Computed values

| crystal | space group | theory | result | experiment |
|---|---|---|---|---|
| YCr2B6 | Immm, #71 | DFT (r2SCAN) | calculated density 5.233 g/cc; average distance from each atom to its closest neighbor 1.933 Å; lattice parameter a 3.064 Å; lattice parameter b 6.458 Å; c 8.267 Å; average distance from the Y site to its 26 nearest neighbors 3.011 Å | - |
| SbNbH8 | C2/m | PBE+D3(BJ) | calculated density 4.901 g/cc; average distance from each atom to its closest neighbor 1.741 Å; lattice parameter a 6.106 Å; lattice parameter b 3.711 Å; c 7.051 Å; β angle of the conventional unit cell 109.2 ° | - |
| CuZn5O6 | P31m, #157 | DFT (PBE) | calculated density 5.446 g/cc; average distance from each atom to its closest neighbor 1.998 Å; lattice parameter a 5.688 Å; c 5.293 Å; average distance from the Cu site to its 4 nearest neighbors 2.010 Å | - |
| Ba3CaSi8 | Cmmm, #65 | DFT (PBEsol) | calculated density 3.981 g/cc; average distance from each atom to its closest neighbor 2.682 Å; lattice parameter a 8.344 Å; lattice parameter b 9.723 Å; c 6.959 Å; average distance from the Ca site to its 12 nearest neighbors 3.364 Å | - |
| TiS2 | P-3m1, #164 | PBE+D3(BJ) | calculated density 3.451 g/cc; average distance from each atom to its closest neighbor 2.409 Å; lattice parameter a 3.357 Å; c 5.519 Å; average distance from the Ti site to its 6 nearest neighbors 2.409 Å | density = 3.28 g/cm³, a = 3.4 Å (powder X-ray diffraction) |
| CrTiCAs | R3m, #160 | DFT (PBEsol) | calculated density 6.448 g/cc; average distance from each atom to its closest neighbor 2.153 Å; lattice parameter a 3.038 Å; c 18.05 Å; average distance from the As site to its 6 nearest neighbors 2.645 Å | - |
| TaCr5N6 | P-6m2, #187 | DFT (PBE) | calculated density 8.415 g/cc; average distance from each atom to its closest neighbor 2.051 Å; lattice parameter a 2.746 Å; c 15.86 Å; average distance from the Cr site to its 6 nearest neighbors 2.041 Å | - |
| Mg2Cd4HgSe7 | R3m, #160 | DFT (PBEsol) | calculated density 5.350 g/cc; average distance from each atom to its closest neighbor 2.611 Å; lattice parameter a 4.288 Å; c 73.20 Å; average distance from the Hg site to its 4 nearest neighbors 2.647 Å | - |